Simulation summary

Calculations on a neutral Ge vacancy (site 2 of 2) in SnGe2S3 (space group P3m1) (24-atom cell, from the pure elements) with DFT (LDA) yield a defect formation energy of 0.71 eV. Calculations on rhombohedral AlInO3 (space group R3c) with DFT (LDA) yield a mean electronic relative permittivity of 4.132, a long-wavelength refractive index (mean over directions) of 2.033 and a birefringence (extraordinary less ordinary index) of -0.064. With PBE+D3(BJ), we obtain for the (010) surface of In4AlGaAs6 (space group Cm) (18.9 Å film) (remark: doubtful: it includes the strain energy of another functional's geometry) a surface energy of 0.70 J/m2. Calculations on a (010)-oriented orthorhombic nickel germanide surface (5.2 Å film) with DFT-r2SCAN yield a density of states within about 0.2 eV of the Fermi level of 0.482 states/eV per atom. Calculations on a (10-10)-oriented trigonal TaW2 surface (space group P-3m1) (11.8 Å film) with DFT-r2SCAN (remark: doubtful: it includes the strain energy of another functional's geometry) yield a surface energy of 3.58 J/m2. Calculations on Ga-site In (In_Ga) (site 3 of 3) in monoclinic ordered Ga1.5Al0.5O3 (space group Cm) (1 in 9) with DFT-PBEsol yield a lattice constant a of 12.20 Å, a lattice constant b of 3.033 Å, a lattice constant c of 5.834 Å, a mean distance from the doped site to its 4 nearest neighbours of 2.014 Å and a change in volume per atom of 2.405 %. With BLYP, we obtain for the (100) surface of TiSiO4 (space group Cmmm) (6.3 Å film) an electron affinity of 4.42 eV. Calculations on a thin (100)-oriented layer of LiFeAs (lithium iron arsenide) (about 8 Å thick, with Cd for the outermost Li) with DFT-PBEsol yield a density of states within about 0.2 eV of the Fermi level of 0.693 states/eV per atom, a spin polarisation near the Fermi level of -12.69 % and a largest spin moment on one atom of 2.106 μB. Calculations on a neutral Ge monovacancy (V_Ge) in orthorhombic ordered TiSi0.5Ge0.5 (space group Pmmm) (32-atom cell) with DFT-r2SCAN yield a density of states within about 0.4 eV of the Fermi level of 0.654 states/eV per atom. With DFT-HSE06, we obtain for a (11-20)-oriented wurtzite magnesium telluride surface (20.5 Å film) a calculated band gap of 3.38 eV. In experiments on bulk MgTe (β, wurtzite, P63mc), the band gap is 3.49 eV (direct). Calculations on trigonal ordered GaTe0.75S0.25 (space group P3m1) with PBE+D3(BJ) yield a lattice constant a of 3.975 Å and a lattice constant c of 16.26 Å. With MS2, we obtain for hexagonal KAu5 (space group P6/mmm) a density of states within about 0.4 eV of the Fermi level of 0.223 states/eV per atom. Calculations on monoclinic Al5GaAs4Sb2 (space group Cm) with DFT-PBE yield a calculated band gap of 1.01 eV. With DFT-PBEsol, we obtain for S-site Cl (Cl_S) in a sheet of HfSnS2Se2 (12.5% Cl) a density of states within about 0.4 eV of the Fermi level of 0.104 states/eV per atom. Calculations on orthorhombic ordered Zn0.5Cd0.5Te (space group Fdd2) with DFT-PBEsol yield a lattice constant a of 8.907 Å, a lattice constant b of 8.908 Å, a lattice constant c of 12.46 Å, a density of 5.817 g/cm³, a mean distance to the nearest neighbour of 2.676 Å and a mean distance from Zn to its 4 nearest neighbours of 2.633 Å. With DFT (LDA), we obtain for a (001)-oriented orthorhombic Sc2AlN3 surface (space group Cmcm) (6.5 Å film) a surface energy of 1.38 J/m2. With DFT-r2SCAN, we obtain for a (010)-oriented monoclinic Ba2BiTaO6 surface (6.1 Å film) an electron affinity of 2.08 eV. Calculations on a neutral As monovacancy (V_As) (site 1 of 5) in trigonal Ga4Al2As5Sb (space group P3m1) (36-atom cell) with DFT (LDA) yield a calculated gap between filled and empty levels of 0.000 eV. With PBE+D3(BJ), we obtain for the (001) surface of Cu2Sb (space group P4/nmm) (12.3 Å film) (remark: doubtful) a density of states within about 0.2 eV of the Fermi level of 0.404 states/eV per atom. Calculations on a two-dimensional (2D) nanosheet of 2H-tantalum disulfide (1 layer) with DFT (LDA) yield a work function of 6.14 eV. When TaS2 (P63/mmc) is measured, the work function is 5.6 eV. Calculations on K substituting for Rb in RbCOF3 (space group P21/c) (1 in 8) with B3LYP+D4 yield a calculated widest gap near the Fermi level of 8.528 eV and a calculated gap between filled and empty levels of 8.528 eV. With DFT (LDA), we obtain for neutral interstitial O (O_i) in tetragonal bismuth oxybromide (24-atom cell, from the pure elements) (remark: doubtful: it includes the strain energy of another functional's geometry) a defect formation energy of 0.27 eV. Calculations on a sheet of WAsBr (space group P63mc) (2 layers) with PET-MAD-S 1.6+D3(BJ) (machine-learned potential) yield a cleavage energy of 0.50 J/m2. With RPBE+D3, we obtain for a (11-20)-oriented trigonal InGaNAs surface (space group P3m1) (3.7 Å film) (remark: doubtful: it includes the strain energy of another functional's geometry) a surface energy of 0.20 J/m2. With DFT-PBE, we obtain for a (110)-oriented tetragonal AgNiAl surface (space group I4mm) (6.4 Å film) a work function of 4.55 eV. Calculations on α-GeTe (space group R3m) (under +1% of biaxial strain in the (0001) plane) with revTPSS yield a calculated widest gap near the Fermi level of 0.513 eV and a calculated gap between filled and empty levels of 0.513 eV. Experimentally, unstrained GeTe (R3m) has an optical gap of 0.8 eV (crystalline, approximate absorption edge, probably Burstein-shifted above the true gap). Calculations on Bi2Sb2SeTe5 (space group C2/m) with PBE+D3(BJ) yield a lowest optical phonon at the zone centre (negative if imaginary) of 34.78 cm⁻¹. Calculations on a neutral Zn monovacancy (V_Zn) in tetragonal Zn4SnSiO8 (space group I-4) (28-atom cell, from the pure elements) with DFT (LDA) yield a defect formation energy of 6.52 eV. With DFT-PBE, we obtain for a neutral N monovacancy (V_N) (site 1 of 4) in monoclinic Sc4In3N7 (space group C2/m) (42-atom cell, from the pure elements) a defect formation energy of 3.27 eV. With HSE06@PBE, we obtain for a (0001)-oriented β-silicon nitride surface (7.3 Å film) an ionization energy of 6.70 eV. With DFT-PBEsol, we obtain for a (110)-oriented chalcopyrite zinc silicon phosphide surface (7.6 Å film) an ionization energy of 5.51 eV. Calculations on Hf4ZrN5 (space group C2/m) with DFT-PBEsol yield a density of states within about 0.4 eV of the Fermi level of 0.308 states/eV per atom.